r2SCANh run on Ga2SiTe (I-42d, #122) finished: theoretical band gap = 1.52 eV
r2SCANh run on MgCd2S3 (Cmc21) finished: heat of formation = -1.12 eV atom⁻¹
r2SCAN run on Ho2Ni12Ge7 (P-6) finished: heat of formation = -0.48 eV atom⁻¹
r2SCAN run on KY(SeO3)2 (Pnma) finished: D_calc = 3.78 g/cm3, energy above the lowest-energy combination of other phases = -34 meV per atom, cohesive energy = 4.65 eV atom⁻¹ [experiment: density 3.831 g/cm³ (calculated from X-ray cell)]
r2SCAN run on PbMnO4B (Pnma, #62) finished: volume per atom = 12.4 Å3/atom [experiment: volume 12.30 Å³/atom (299 K, diffraction)]
r2SCAN, at 300 K with vibrations run on Ni4Nb4Si7 (I4/mmm, #139) finished: phonon-corrected volume V at 300 K from the r2SCAN meta-GGA = 13.20 Å3/atom
HSE06 run on TaAgCs2S4 (Fddd, #70) finished: theoretical band gap = 3.50 eV
HSE06 run on FeCe2O5 (Pnma, #62) finished: theoretical band gap = 0.34 eV
r2SCAN+rVV10 run on AgTaWO6 (Ima2) finished: net magnetization = 0.00 μB/atom
r2SCAN run on Ni2LaSi2 (I4/mmm, #139) finished: heat of formation = -0.78 eV atom⁻¹
DD-RSH-CAM with spin-orbit coupling run on Ga2GeSe (I-42d, #122) finished: theoretical band gap = 1.22 eV
Boltzmann equation in r2SCAN run on dicalcium hexaborate (P2_1/c, #14) finished: relative coherence contribution to the lattice thermal conductivity at 300 K (BTE, r2SCAN) = 16.67 %, average frequency-normalised phonon linewidth at 300 K (Boltzmann transport, r2SCAN) = 1.37 %
r2SCAN run on InY2 (P6_3/mmc, #194) (remark: the magnetic order is undecided) finished: net magnetization = 0.00 μB/atom
r2SCAN run on double perovskite RuLa2NaO6 finished: net magnetization = 0.00 μB/atom
r2SCAN run on Co3Zn2O8 (P6_3mc, #186) finished: heat of formation = -1.29 eV atom⁻¹
anisotropic Eliashberg theory in r2SCAN run on YB2C2 (P4/mbm) finished: anisotropic Eliashberg Tc with the r2SCAN functional (incl. SOC correction, if any) = 2.8 K
Boltzmann equation in PET-MAD, on a structure that the potential relaxed and DFT didn't run on silicon nitride (Fd-3m, #227), temperature: 300 finished: off-diagonal share of the lattice thermal conductivity at 300 K in an MLIP-based BTE calculation = 1.46 %, fraction of the scattering of heat-carrying phonons arising from four-phonon (4ph) processes at 300 K in a Boltzmann transport calculation with a machine learning interatomic potential (MLIP) = 1.5 %, thermal-conductivity-weighted median phonon mean free path at 300 K from the BTE with a machine-learning interatomic potential = 169.4 nm, a-axis lattice thermal conductivity at 300 K (BTE, machine-learned potential) = 105.99 W/m·K, κ_lat along the b axis at 300 K from the phonon Boltzmann equation with a machine-learned potential = 105.99 W/m·K, c-axis phonon thermal conductivity κph at T = 300 K (Boltzmann transport equation, MLFF) = 105.99 W/m·K [experiment: Si3N4 (P63/m): thermal conductivity 69 W/(m K) (in the basal plane, 300 K); Si3N4 (β, P63/m): thermal conductivity 180 W/(m K) (along c, from thermal diffusivity)]
r2SCAN run on GaInTe3 (021) surface (Cc, #9) finished: surface formation energy = 0.34 J m-2
HSE06 run on BaLi2I4 (Cccm, #66) finished: theoretical direct gap Eg^dir = 4.76 eV
r2SCAN run on Co2CaP2 (001) surface (I4/mmm, #139) finished: vacuum work function = 1.71 eV
r2SCAN+rVV10 run on Hf3SiC2 (10-10) surface (P6_3/mmc, #194) finished: surface formation energy = 2.35 J m-2
r2SCAN run on Ta2Ni3Si (P63/mmc) finished: D_calc = 12.21 g/cm3, energy above the lowest-energy combination of other phases = 19 meV per atom, cohesive energy = 6.26 eV atom⁻¹, N(EF) = 0.58 per eV per atom
r2SCAN run on Bi4Au3La3 (I-43d, #220) finished: heat of formation = -0.94 eV atom⁻¹
r2SCAN run on Ta2Fe3Ga (P63/mmc), (21-30) surface finished: surface formation energy = 2.69 J m-2